Simulation summary

At the DFT (PBEsol) level, tetragonal InTlTi₆N₂ (P4/mmm) shows a volume of 14 Å^3/atom.
According to PET-MAD-S 1.6 (machine-learned potential), orthorhombic In₅P₃Sb₂ (Imm2) (remark: without LO-TO splitting) has a top zone-centre optical mode of 326 cm-1.
According to v2-sregTM, monoclinic PdNiCo₃Fe₅ (Cm) has a magnetization M of 2.0 μB/atom.
At the DFT (r2SCAN) level, tetragonal Ni₂ZrSc₃ (P4/mmm) (keeping the Sc₃ZrPd₂ lattice) shows a calculated electronic band gap of 0.0 eV.
According to DFT (r2SCAN), Pd2AlPb3 (Fmm2) has a bulk elastic modulus of 71 GPa.
At the PBEsol+DMFT level, orthorhombic PdCo₃Fe (Imm2) shows a largest persistent d-electron local moment in the paramagnet of 1.891 Bohr magnetons and a largest instantaneous d-electron local moment of 2.434 Bohr magnetons.
At the DFT (r2SCAN) level, Sr2FeNbO6 (Fm-3m) shows a ρ_calc of 5.542 g/cc, an average nearest-neighbor distance ⟨dNN⟩ of 2.146 Å, an a-axis length of 7.955 Å and an average distance from the Fe site to its 6 nearest neighbors of 2.001 Å.
At the DFT (PBEsol) level, H4CrO2Cl2 (C2/m) (spins 120° spiral) shows a highest spin moment of any atom of 3.600 Bohr magnetons and a relative energy (ferromagnetic start = 0) of -15.22 meV per Cr atom.
According to SevenNet-l3i5 (machine-learned potential), A15 RhCr₃ (biaxially strained by -0.5% in the (001) plane) has a volume of 12 Å^3/atom.
According to SevenNet-l3i5 (machine-learned potential), cubic GaScBr₆ (Fm3̄m) has a minimum optical phonon frequency ω_min at the Γ point (imaginary modes negative) of -56.09 cm-1.
At the EAM (force field) level, orthorhombic Ni₂Co₃Cu (Amm2) (remark: without LO-TO splitting) shows a top zone-centre optical mode of 309 cm-1.
According to HSEsol+SOC, orthorhombic Mo₅Hf (Cmmm) has a density of states N(E) averaged over approximately EF ± 0.2 eV of 0.369 states/eV per atom.
At the DFT (r2SCAN) level, Al2Si2S5O (Cm) shows an E_form of -1.2 eV atom⁻¹.
At the rigid-ion Morse (force field) level, tetragonal BaSrTi₂O₆ (BST 50/50) (P4mm) (biaxially strained by +0.8% in the (001) plane) (remark: doubtful) shows a strain-induced change in total energy of 1.136 meV per atom and an average in-plane stress (σxx + σyy)/2 (tensile > 0) of 1.798 GPa.
According to DFT (PBEsol), Pt2Ge3Se5 (R-3m) (at 3 GPa) has a volume of 19 Å^3/atom.
At the HSE06+D3(BJ) level, monoclinic SO₃ (sulfuric anhydride) (P2₁/c) (+2% strain along [001], no Poisson relaxation) shows a calculated direct gap Eg,dir of 7.619 eV.
At the HSE06+D3(BJ) level, VNb2WSe8 (Pmm2) (remark: doubtful) shows a magnetization M of 0.2 μB/atom.
At the DFT (PBEsol) level, rhombohedral BiLu₃O₆ (R3̄) shows a volume of 15 Å^3/atom.
At the vdW-DF-C09 level, monoclinic C₁₂H₂₀CoN₂O₁₂ (C2/m) (at 2 gigapascals) shows a calculated electronic band gap of 0.3 eV.
At the r²SCAN-L level, trigonal Sn₄S₄SeTe₃ (P3m1) (remark: doubtful: it includes the strain energy of another functional's geometry) shows an E_form of -0.3 eV atom⁻¹.
According to TASK, tetragonal MoW₄Ta₅ (P4/mmm) (uniaxial strain ε = -1.5% along [110]) has a density of states N(E) averaged over approximately EF ± 0.2 eV of 0.643 states/eV per atom.
At the r²SCAN+rVV10 level, Pt3NiS8 (R-3m) (+2.4% biaxial strain in the (10-10) plane) shows a calculated direct gap Eg,dir of 0.518 eV.
At the mBEEF level, monoclinic Sn₂Ba₄SO₇ (C2/m) shows a calculated electronic band gap of 2.6 eV.
At the DFT (r2SCAN) level, tetragonal Ni₂FeTa (P4/mmm) shows a ρ_calc of 12.11 g/cc, an average nearest-neighbor distance ⟨dNN⟩ of 2.533 Å, an a-axis length of 3.583 Å, a c-axis length of 3.783 Å and a minimum nearest-neighbour distance for Ni of 2.533 Å.
According to HISS, orthorhombic Al₃PtMn₂ (Pmmm) (↑↓↑↓ spin order) (remark: doubtful: it relaxed to a cell whose proportions differ from the given one's by over 8%) has a magnetization M of 0.0 μB/atom.
At the HISS+SOC level, monoclinic AlPd₂Ge (P2₁/c) (keeping the Pd₂AlSn lattice) shows a calculated electronic band gap of 0.0 eV.
According to rVV10, hexachlorobenzene (perchlorobenzene) has a bulk elastic modulus of 15 GPa. When it is measured, the bulk modulus is 8.4 GPa (experimental value quoted from Vaidya and Kennedy 1971).
At the hybrid DFT (HSE06) level, orthorhombic TiZr₃Se₈ (Cmmm) (uniaxial strain ε = +3% along [010]) shows a maximum distance from Ti to its first-shell neighbors of 2.774 Å and an average Poisson strain of -0.446 %.
According to r²SCAN+D3(BJ), monoclinic GaAs₅ (Cc) has a calculated direct gap Eg,dir of 1.001 eV.
At the DFT (PBEsol) level, delta-Ni₃Nb (uniaxial strain ε = -3% along [100]) shows a volume of 12 Å^3/atom. In experiments on unstrained Ni3Nb (Pmmn), the volume is 12.44 Å³/atom (diffraction).
At the hybrid DFT (HSE06) level, hexagonal BaHSI (P6₃mc) shows a calculated electronic band gap of 4.9 eV.
At the HISS level, trigonal Al₃Ni₅ (P3m1) (remark: doubtful: the cell isn't fully relaxed) shows a volume of 12 Å^3/atom.